crystal; symmetry; system; functional; result; experiment
Sn₃Pt₃ZrTh₂; Imm2; -; r²SCAN; net magnetic moment μ 0.00 Bohr magnetons per atom; -
CrCsF₄; P6̄2m; -; r2SCAN+U+rVV10; net magnetic moment μ 0.00 Bohr magnetons per atom; -
K₃RbS₂; P4̄m2; -; HSE06; net magnetic moment μ 0.00 Bohr magnetons per atom; -
AgHgAuS2; P21; no spin; r²SCAN; ΔEf -0.15 eV atom⁻¹; -
CrKSe₂; Fd3̄m; -; GGA-PBE; net magnetic moment μ 0.75 Bohr magnetons per atom; CrKSe2 (R-3m): saturation moment per atom = 0.6825 μB (in a saturating field, 2 K, vibrating-sample magnetometry)
InBiS₃; Pnma; -; rev-vdW-DF2; volume 24.2 Å^3/atom; -
As₃SeCl; P31m; -; r2SCAN+D4; ΔEf -0.26 eV atom⁻¹; -
La3Br2; P-3m1; -; r2SCAN+rVV10; computed energy gap 0.00 eV; -
PtLuP; P6̄m2; -; r²SCAN; "crystallographic density Dx 12.22 g/cm3; energy relative to competing phases -23 meV atom⁻¹; cohesive energy (E_coh) 5.88 eV atom⁻¹; total DOS at the Fermi energy 0.32 per eV per atom"; -
Sb₂O₃; Ama2; -; GGA-PBE; volume 22.5 Å^3/atom; Sb2O3 (Fd-3m): volume = 17.10 Å³/atom (diffraction)
InPt; C2/m; -; r²SCAN; "crystallographic density Dx 13.65 g/cm3; energy relative to competing phases 54 meV atom⁻¹; cohesive energy (E_coh) 4.61 eV atom⁻¹; total DOS at the Fermi energy 0.33 per eV per atom"; -
Re₂Y; Fd3̄m; -; r²SCAN; "crystallographic density Dx 13.72 g/cm3; energy relative to competing phases 26 meV atom⁻¹; cohesive energy (E_coh) 6.60 eV atom⁻¹; total DOS at the Fermi energy 0.72 per eV per atom"; -
BiNaO₃; Pnna; -; r²SCAN; "crystallographic density Dx 6.66 g/cm3; energy relative to competing phases 12 meV atom⁻¹; cohesive energy (E_coh) 3.64 eV atom⁻¹"; BiNaO3 (R-3): density = 6.5 g/cm³ (given as relative density)
KTi2F6; P4/nmm; -; r²SCAN; ΔEf -3.41 eV atom⁻¹; -
HgSe; C2/c; -; r2SCAN+D4; net magnetic moment μ 0.00 Bohr magnetons per atom; -
V₃PTe₃; P6₃/m; -; r²SCAN; "maximum on-site magnetic moment 1.56 Bohr magnetons; net magnetization 0.00 T; FM stabilisation energy against the most favourable competing order -48.9 meV per magnetic atom"; -